Simulation summary

With DFT-r2SCAN, we obtain for LaNiRuSn2 (I-4m2) a lowest optical-branch frequency at the BZ center (negative for an imaginary mode) of 80.68 cm^-1, a ρph(300 K) in the ab plane of 52.11 μΩ cm, a 300 K lattice-scattering resistivity along c of 29.99 μΩ cm, an electron-phonon interaction constant lambda of 0.433 and an average distance an electron travels between collisions at 300 K of 4.333 nm.
Experiment gives GaCo2Nb (Fm-3m) a volume of 13.17 Å³/atom (diffraction). Calculations on GaCo2Nb (I4/mmm) with DFT-r2SCAN yield a volume per atom of 13 A^3/atom.
With DFT-PBEsol, we obtain for CuFr5O2Te (P4/mmm) (remark: doubtful: the gap is so narrow that the bands may be inverted) a mh* (harmonic average over directions) of 1.932 m0.
With r2SCAN+rVV10, we obtain for Ni2CoMnTe8 (C2/m) (remark: not the ground state) an avg. distance from Co to its 6 NNs of 2.557 angstrom and an avg. distance from Mn to its 6 NNs of 2.672 angstrom.
Calculations on hcp Ru (P63/mmc) (-1.5% uniaxial strain along [0001]) with TPSS yield a density of states N(E) averaged over approximately EF ± 0.2 eV of 0.788 states/eV per atom and a mean Fermi velocity ⟨vF⟩ of 6.573 10⁵ m/s.
Calculations on AgCuSr2 (P4/mmm) with MS2 yield a volume per atom of 28 A^3/atom.
Calculations on Ir2ZrSSe5 (Cm) with rVV10 yield a volume per atom of 22 A^3/atom.
With DFT-PBEsol, we obtain for ULi3O4 (I4/mmm) (+1% uniaxial strain along [100]) a net magnetization of 0.1 μ_B/atom.
Calculations on stannite ZnCu2SiTe4 (I-42m) (+1.2% biaxial strain in the (100) plane) with DFT-r2SCAN (remark: without LO-TO splitting) yield a highest phonon wavenumber at q = 0 (without LO–TO splitting) of 344 cm^-1.
As measured, Li3PO4 (phase not stated) has a formation enthalpy of -2095.8 kJ/mol (298.15 K). With DFT-HSE06, we obtain for Li3PO4 (P-43m) an E_form of -2.4 eV/atom.
With DFT-PBEsol, we obtain for MnPdSrSiGe (C2) a net magnetization of 0.6 μ_B/atom.
With PET-OMAD-S (machine-learned potential), we obtain for ZnCuAgSr (R3m) a lowest optical-branch frequency at the BZ center (negative for an imaginary mode) of 73.04 cm^-1.
Calculations on HfSn2O6 (P-31m) (+2.4% uniaxial strain along [0001]) with r2SCAN+D3(BJ) yield a calculated minimum direct band gap of 3.824 eV.
With DFT-r2SCAN, we obtain for Y2CaSbN (P4/mmm) a density of states N(E) averaged over approximately EF ± 0.2 eV of 0.587 states/eV per atom, an unscreened plasma energy averaged over polarisation directions of 4.568 eV, an in-plane Drude plasma frequency of 4.514 eV, a bare c-axis plasma frequency ωp,c of 4.674 eV, a bulk resistivity × MFP, directional mean of 13.51 10⁻¹⁶ Ω m² and a basal-plane resistivity scaling figure of merit (ρ0λ) of 13.54 10⁻¹⁶ Ω m².
With rVV10, we obtain for Pt4Te4SSe3 (Cm) a B0 of 53 GPa.
With AM05, we obtain for Ni4MgSb (F-43m) a calculated bandgap energy of 0.0 eV.
With PET-OMAD-S (machine-learned potential), we obtain for AgAuYSc (F-43m) a B0 of 88 GPa.
Calculations on Al2RuTi3 (P4/mmm) with optB86b-vdW yield a density of states N(E) averaged over approximately EF ± 0.4 eV of 0.966 states/eV per atom.
Calculations on L12 InPt3 with rev-vdW-DF2 yield a density of states N(E) averaged over approximately EF ± 0.2 eV of 0.785 states/eV per atom and a mean Fermi velocity ⟨vF⟩ of 3.870 10⁵ m/s.
Calculations on Ir2Nb (Cmcm) with DFT-r2SCAN yield a room-temperature resistivity of 37 μΩ cm.
Calculations on YBa3 (Cmmm) with DFT-r2SCAN yield a density of 3.945 g/cm^3, a mean nearest-neighbour (NN) spacing of 3.900 angstrom, an a-axis lattice constant of 4.780 angstrom, a unit-cell parameter b of 6.586 angstrom, a c-axis length of 13.39 angstrom and a mean Y-site bond distance (CN = 8) of 3.957 angstrom.
Calculations on SnAg2S2Te (Imm2) with TASK yield a calculated minimum direct band gap of 0.757 eV.
Calculations on La2Sc4InGa5 (I4/mmm) with DFT-PBEsol yield a density of states N(E) averaged over approximately EF ± 0.4 eV of 0.594 states/eV per atom, a G_VRH of 34.58 GPa, a Young's modulus E in the Hill approximation of 89.53 GPa, a highest phonon frequency at q = 0 for the cell used in the calculation of 249.6 cm^-1, a mixing energy relative to LaSc2In3 and LaSc2Ga3 in the P4/mmm structure of 13.44 meV per atom and a Voigt-Reuss-Hill Poisson ratio ν_VRH of 0.294.
Calculations on ZrAg2In (P4mm) with DFT-PBEsol yield a B0 of 109 GPa.